DFT results

crystal  symmetry  system  theory  remark  result  expt.
δ1-LiO4PZn  -  -  r2SCAN  -  shortest P–O distance 1.54 Å; shortest Li–O distance 1.95 Å; shortest Zn–O distance 1.95 Å  -
orthorhombic CuNiS4Sb  Imma  Mössbauer hyperfine parameters of 121Sb  r2SCAN  -  Sb isomer shift relative to InSb 0.41 mm/s; e²qQ for Sb 4.23 mm/s; Sb-site Vzz -9.64 ×10²¹ V/m²; Sb-site field-gradient asymmetry parameter 0.24  -
orthorhombic CLa4O3  Cmmm  -  r2SCAN  -  real part ε1 of the complex permittivity for 633 nm light 0.06; imaginary dielectric function ε2(633 nm) 4.2  -
tetragonal CrN2Zn  I-42d  -  r2SCAN  -  wavelength of the reflectance dip 430 nm; reflectivity at the dip 23 %  -
TaFe4Ni15  P4/mmm  -  r2SCAN  -  orbital-resolved DOS at EF for Ta 5d (eV⁻¹ per Ta atom) 0.24; orbital-resolved DOS at EF for Fe 3d (eV⁻¹ per Fe atom) 0.28; orbital-resolved DOS at EF for Ni 3d (eV⁻¹ per Ni atom) 0.58  -
cubic InIr4Se8  F-43m  -  r2SCAN  -  D(EF) with spin-orbit interaction 0.57 per eV per atom  -
orthorhombic Mg3MnSe4  Pmn2_1  -  r²SCAN+rVV10  -  hole effective mass along [010] 2.0 m_e; hole mass parallel to the c-axis 2.9 m_e; mh* along a 4.7 m_e  -
rhombohedral Eu3O6Tc  R-3  -  r2SCAN  -  D(EF) 1.09 per eV per atom  -
trigonal Mn4O9Ta2  P-3c1  -  r²SCAN+U  -  in-plane (ab) hole effective mass 5.2 m_e; hole mass parallel to the c-axis 34 m_e  -
tetragonal Ga3La2NiPd4  P-4m2  -  r2SCAN  -  optical absorption per unit volume of a small spherical particle in water between 400 and 700 nm 24 μm²/μm³; optical absorption per unit volume of a small spherical particle in water between 700 and 1350 nm 5.0 μm²/μm³  -
β-W  -  -  r2SCAN  metallic, and in good metals electrons carry most of the heat  electronic thermal conductivity from the Wiedemann–Franz law at 300 K 58 W/mK; B/G ratio 2.19; longitudinal sound velocity vL 5.18 km/s; shear-wave speed cs 2.76 km/s; mean sound velocity vm 3.08 km/s; Debye temperature θD 363 K; κph,min 0.93 W/mK  W (A2, Im-3m): Debye temperature = 383 K; W (Pm-3n): longitudinal speed of sound = 4.907 km/s (film, picosecond ultrasonics); W (bcc, Im-3m): transverse speed of sound = 2870 m/s
monoclinic Eu3O10Os2  C2/m  -  r2SCAN  -  ΔEf -2.21 eV per atom  -